Simulation summary

formula & symmetry & system & functional & remark & result & measured \\
\hline
Au(001) on ZrO2(001) (baddeleyite structure) & - & - & r²SCAN+rVV10 & this method failed a lab check: a work of adhesion's change between two substrates & work of interfacial separation per unit area 0.790 J/m²; adhesion work (no more than twice the surface energy of the metal) 0.792 J/m²; Young's contact angle 116 degrees & - \\
R-3m AgInO2(01-12) on Fd-3m Si(110) & - & - & r²SCAN+rVV10 with HSE06 band edges & - & barrier height for holes going from AgInO₂ to Si -1.25 eV; barrier height for electrons going from Si to AgInO₂ -0.748 eV & - \\
Fm-3m VN(100) on R-3c AlF3(11-20) & - & - & r²SCAN+rVV10 with HSE06 band edges & this method failed a lab check: a barrier's change between two metals on one substrate & E_c − E_F at the interface 3.02 eV; E_F − E_v at the interface 7.72 eV & - \\
hexagonal Al₅C₃N (0001)/tetragonal MnF₂ (101) interface & - & - & r²SCAN+rVV10 & - & interface separation energy 1.05 J/m²; shortest distance across the interface 1.86 Å; interface dipole -0.685 eV & - \\
hexagonal Hf₃Co₂Zn₃ & P6̄2m & - & r²SCAN & - & bulk modulus B 127 GPa & - \\
interface between Tl (0001) and quartz-type GeO₂ (0001) & - & - & r²SCAN+rVV10 with HSE06 band edges & - & E_c − E_F at the interface 0.187 eV & - \\
MgO2 & Pa-3 & - & GW (G0W0@r²SCAN) & - & computed band-gap energy 8.15 eV & MgO2 (Pa-3): optical gap = 4.41 eV (nanostructure, UV-Vis absorption) \\
Hf₃Mo/amorphous HfO₂ & - & - & r²SCAN & a learned potential made the glass; this method failed a lab check: effective work function on HfO₂ & effective metal work function 3.51 eV & - \\
orthorhombic BaI₂ (100)/cubic SrO (100) interface & - & - & r²SCAN+rVV10 with HSE06 band edges & - & barrier height for holes going from BaI₂ to SrO -2.11 eV; barrier height for electrons going from SrO to BaI₂ -2.99 eV & - \\
tetragonal Sn (110)/trigonal CaMg₂As₂ (101̄1) & - & - & r²SCAN+rVV10 with HSE06 band edges & this method failed a lab check: a barrier's change between two metals on one substrate & E_c − E_F at the interface 1.27 eV; E_F − E_v at the interface 0.569 eV & - \\
cubic TiIr₃ (111)/hexagonal Ru (0001) interface & - & - & r²SCAN+rVV10 & - & interface separation energy 6.20 J/m²; shortest distance across the interface 2.62 Å; V_CPD 0.00380 eV & - \\
Si0.8125Ge0.1875/Si on Si(001) & - & - & HSE06 + SOC & - & barrier height for electrons going from Si₀.₈₁₂₅Ge₀.₁₈₇₅ to Si -0.0546 eV; barrier height for holes going from Si₀.₈₁₂₅Ge₀.₁₈₇₅ to Si 0.197 eV; computed band gap E_g of Si₀.₈₁₂₅Ge₀.₁₈₇₅ 0.980 eV; computed band gap E_g of Si 1.12 eV & - \\
cubic ZrRu (100)/triclinic HfZrO₄ (001) [baddeleyite (001)] interface & - & - & r²SCAN+rVV10 & - & shortest distance across the interface 2.15 Å; interface dipole 0.528 eV & - \\
hexagonal MnBi (101̄1)/hexagonal Os (101̄0) interface & - & - & r²SCAN+rVV10 & - & interface separation energy 3.73 J/m²; shortest distance across the interface 2.46 Å; V_CPD -1.66 eV & - \\
cubic BN (110)/orthorhombic Ge₂ON₂ (110) interface & - & - & r²SCAN+rVV10 & - & interface separation energy 0.662 J/m²; shortest distance across the interface 1.45 Å; interface dipole 0.110 eV & - \\
tetragonal ZrCuSi₂ & P4/nmm & (113) surface plane & r²SCAN & - & work function Φ 4.06 eV & - \\
orthorhombic Zr₂ZnIn₃ & Cmmm & - & r²SCAN & - & bulk modulus B 95 GPa & - \\
tetragonal CuBS₂ (103)/orthorhombic Al₄CO₄ (110) interface & - & - & r²SCAN+rVV10 & - & interface separation energy 0.915 J/m²; shortest distance across the interface 1.31 Å; interface dipole 1.03 eV & - \\
R-3m SrSn2As2(0001) on Pm-3m RbAu(110) & - & - & r²SCAN+rVV10 & this method failed a lab check: work of separation & interface separation energy 0.472 J/m² & - \\
orthorhombic AlInN₂ (010) [wurtzite (10-10)]/trigonal ZrS₂ (0001) interface & - & - & r²SCAN+rVV10 with HSE06 band edges & - & barrier height for holes going from AlInN₂ to ZrS₂ 0.287 eV; barrier height for electrons going from ZrS₂ to AlInN₂ 1.13 eV & - \\
cubic CdSe (110)/rhombohedral RbLuO₂ (101̄4) interface & - & - & r²SCAN+rVV10 with HSE06 band edges & - & barrier height for holes going from CdSe to RbLuO₂ 0.0463 eV; barrier height for electrons going from RbLuO₂ to CdSe -3.73 eV & - \\
I4/mmm OsAl2(101) on P42/nmc HfO2(100), fit 2 & - & - & r²SCAN+rVV10 & - & interface separation energy 2.15 J/m²; shortest distance across the interface 1.79 Å; interface dipole 1.32 eV & - \\
cubic Al (110)/orthorhombic LaOS (111) interface & - & - & r²SCAN+rVV10 & this method failed a lab check: work of separation & interface separation energy 1.35 J/m² & - \\
cubic Au (110)/cubic ZnSe₂ (110) interface, fit 4 & - & - & r²SCAN+rVV10 & this method failed a lab check: work of separation & interface separation energy 1.17 J/m² & - \\